| formula | symmetry | system | method | remark | result | experimental value |
|---|---|---|---|---|---|---|
| GeSi3 | C2/m, monoclinic | - | LDA | - | calculated band gap 0.43 eV | - |
| tantalum carbide (TaC) | P63/mmc, hexagonal | initial structure: NiAs type | SevenNet-0 (machine-learned potential) | - | average volume per atom 11.8 Å³ per atom | TaC (Fm-3m): volume = 11.04 Å³/atom (diffraction) |
| InAlP2 | P-4m2 | +1% uniaxial strain along [001] | SevenNet-0 (machine-learned potential) | - | strain energy 0.483 meV atom⁻¹; uniaxial stress σ (positive in tension) 0.663 GPa | - |
| GaAlPSb | R3m, rhombohedral | - | GGA-PBEsol | - | average volume per atom 24.6 Å³ per atom | - |
| sodium lanthanum vanadium oxide (NaLa2VO6) | C2/m, monoclinic | - | PBE+U | - | a 12.42 angstrom; cell length b 5.679 angstrom; cell parameter along the c axis 8.658 angstrom; interaxial angle β in the conventional cell 104.6 ° | - |
| bismuth sulfide (BiS2) | C2/m, monoclinic | under biaxial strain of +2% in the (001) plane | PBE+D3(BJ) | - | strain energy 6.612 meV atom⁻¹; mean biaxial stress (tension positive) 2.294 GPa | - |
| GaP | Pa-3 | - | GFN1-xTB (tight binding) | - | empirical-model Hv 6.000 GPa; longitudinal wave speed cL in a polycrystal 5.411 km/s; transverse sound velocity vt of the polycrystalline aggregate 3.157 km/s; θD from elastic constants 378.0 K | GaP (F-43m): longitudinal speed of sound = 6.32 km/s (298 K), transverse speed of sound = 3.75 km/s; GaP (zincblende, F-43m): Knoop hardness = 945 kgf/mm², Debye temperature = 468 K |
| Cd2SeTe | P-6m2 | - | GGA-PBEsol | - | electronic DOS in a window of about ±0.2 eV centered on the Fermi energy 0.156 states/eV per atom; mean magnitude of the group velocity on the Fermi surface 3.839 10⁵ m/s | - |
| PdNiGeSi | Pmc21, orthorhombic | under biaxial strain of +2% in the (001) plane | LDA | - | calculated band gap 0.00 eV | - |
| InAlSb2 | P-4m2 | -2.25% biaxial strain in the (001) plane | GGA-PBEsol | without LO-TO splitting | highest-frequency Γ mode without LO–TO splitting 321 cm⁻¹ | - |
| titanium tantalum silicide (TiTaSi4) | F222, orthorhombic | under biaxial strain of -1% in the (010) plane | r²SCAN | - | distance from Si to its farthest first-shell neighbor 3.242 angstrom; out-of-plane strain ε⊥ for the (010) orientation 0.295 % | - |
| ZrGe2SiO8 | Imm2, orthorhombic | under 4 GPa | MS2 | - | calculated lowest direct band-gap energy E_dir 2.529 eV | - |
| cesium iron rhodium fluoride (CsFeRhF6) | Imma, orthorhombic | - | PBE+U | - | E_form -2.46 eV/atom | - |
| zirconium silver copper silicide (Zr2AgCuSi4) | P-4m2, tetragonal | under uniaxial strain of -1% in the [110] direction | GGA-PBEsol | - | electronic DOS in a window of about ±0.2 eV centered on the Fermi energy 0.392 states/eV per atom; strain energy 1.231 meV atom⁻¹; uniaxial stress σ (positive in tension) -2.607 GPa | - |
| 6H-GeC | P63mc, hexagonal | input structure: variant 2 in space group P63mc | GFN1-xTB (tight binding) | - | structural energy difference relative to the R-3m form 77.44 meV atom⁻¹ | - |
| Pd2GeSi | Pmn21, orthorhombic | - | SevenNet-0 (machine-learned potential) | - | average volume per atom 15.7 Å³ per atom | - |
| PdCo | P-3m1 | - | GGA-PBEsol | not the ground state | net spin moment 0.00 μB per atom | PdCo (phase not stated): saturation moment per atom = 1.16 μB |
| trigonal Te | P3121 | -1.5% biaxial strain in the (0001) plane | PBEsol+D3 | - | calculated band gap 0.00 eV | unstrained Te (P3121): band gap = 0.33 eV |
| bcc Fe | Im-3m, cubic | - | GGA-PBE | - | K0 193 GPa | bulk modulus = 169.8 GPa (bcc) |
| scandium indium gallium nitride (Sc2InGa3N6) | Pm, monoclinic | under biaxial strain of +1.5% in the (010) plane | GGA-PBEsol | - | calculated band gap 0.20 eV | - |
| PbSi5C5Sn | P3m1, trigonal | under biaxial strain of +1.6% in the (0001) plane | rev-vdW-DF2 | - | average volume per atom 14.1 Å³ per atom | - |
| AlB2-type MgB2 | - | - | GGA-PBEsol | - | electronic DOS in a window of about ±0.2 eV centered on the Fermi energy 0.235 states/eV per atom; mean magnitude of the group velocity on the Fermi surface 8.388 10⁵ m/s | - |
| lead titanium tantalum oxide (Pb2TiTaO6) | P4/mmm, tetragonal | under uniaxial strain of +1.6% in the [110] direction | MACE-MPA-0 (machine-learned potential) | - | average volume per atom 13.3 Å³ per atom | - |
| Zn5Se3Te2 | Imm2 | +2% uniaxial strain along [001] | r²SCAN | - | distance from Zn to its farthest first-shell neighbor 2.642 angstrom; avg. transverse strain εT -0.689 % | - |
| moganite (SiO2) | C2/c | - | HSE06@PBE | - | calculated band gap 7.78 eV | SiO2 (phase not stated): band gap = 9.0 eV (300 K) |
| WS2 | - | sheet, +6% uniaxial strain along a shortest lattice vector, other dimensions held | LDA | - | electronic DOS in a window of about ±0.2 eV centered on the Fermi energy 0.377 states/eV per atom | - |
| Mg2PbP2 | P-4m2 | - | vdW-DF-cx | - | average volume per atom 21.8 Å³ per atom | - |
| intermetallic CoNi6Cu | P4/mmm, tetragonal | under uniaxial strain of +1.6% in the [001] direction | GGA-PBE | - | net spin moment 0.65 μB per atom | - |
| zirconium bromide (ZrBr4) | P2/c, monoclinic | under biaxial strain of +3% in the (001) plane | LDA | - | average volume per atom 30.4 Å³ per atom | - |
| SnMoSe4 | P-6m2 | +2.25% biaxial strain in the (0001) plane | rev-vdW-DF2 | - | electronic DOS in a window of about ±0.2 eV centered on the Fermi energy 0.302 states/eV per atom | - |
| cesium cobalt bromide (Cs3CoBr5) | I4/mcm, tetragonal | in the ferromagnetic phase | PBEsol+U | - | net spin moment 0.33 μB per atom | - |
| magnesium copper oxide (Mg3Cu5O8) | Pm, monoclinic | - | GGA-PBEsol | - | average volume per atom 11.4 Å³ per atom | - |